DFT results

PET-OMat-S (machine-learned potential) run on Ru5Cu2Al3 in P2/m, at 20 GPa finished: average volume per atom = 12 Å3/atom
GGA-PBEsol run on zinc-blende BP in F-43m finished: average volume per atom = 12 Å3/atom; vs experiment: volume = 11.68 Å³/atom (diffraction)
GGA-PBEsol run on FeRu in P4/nmm, biaxially strained by -1.5% in the (001) plane finished: average volume per atom = 12 Å3/atom
GGA-PBEsol run on ScAlO3 (scandium aluminate) in R3, biaxially strained by -1.5% in the (0001) plane finished: average volume per atom = 10 Å3/atom; vs experiment: unstrained ScAlO3 (Pnma): volume = 9.30 Å³/atom (293 K, diffraction)
GGA-PBE run on ScGa3B4O12 in R32 finished: average volume per atom = 10 Å3/atom
GGA-PBE run on CdPbSSe in P3m1 finished: average volume per atom = 32 Å3/atom
LDA run on Ta2O5 (tantalum pentoxide) in Pmm2, at 20 GPa finished: average volume per atom = 11 Å3/atom; vs experiment: Ta2O5 (Pmmm) at ambient pressure: volume = 12.73 Å³/atom (diffraction)
PET-OMAD-S+D3(BJ) (machine-learned potential) run on B2NP in Cmm2, at 6 GPa finished: average volume per atom = 11 Å3/atom
GGA-PBE run on Pd3In3Sn2 in R3m, at 2 GPa finished: average volume per atom = 22 Å3/atom
GGA-PBE run on MnFe2CoNi8 in Pmm2, -0.8% biaxial strain in the (010) plane finished: average volume per atom = 11 Å3/atom
PET-OMat-S (machine-learned potential) run on Pt3Zn2Al in P4/mmm finished: average volume per atom = 15 Å3/atom
PBE+D3(BJ) run on tetragonal perovskite PbVO3, nonmagnetic calculation finished: average volume per atom = 12 Å3/atom; vs experiment: PbVO3 (P4mm): volume = 13.53 Å³/atom (300 K, diffraction)
GGA-PBEsol run on Cr3MnGaIn in P4mm finished: average volume per atom = 13 Å3/atom
GGA-PBE run on PbFCl in P63/mmc, [0001] axis strained uniaxially by +1% finished: average volume per atom = 22 Å3/atom; vs experiment: unstrained PbFCl (P4/nmm): volume = 20.40 Å³/atom (diffraction)
SevenNet-l3i5 (machine-learned potential) run on Sc2InN3 in Immm, [100] axis strained uniaxially by -2.4% finished: average volume per atom = 12 Å3/atom
PET-OMAD-S (machine-learned potential) run on Rb2ClBr in P4/mmm finished: average volume per atom = 32 Å3/atom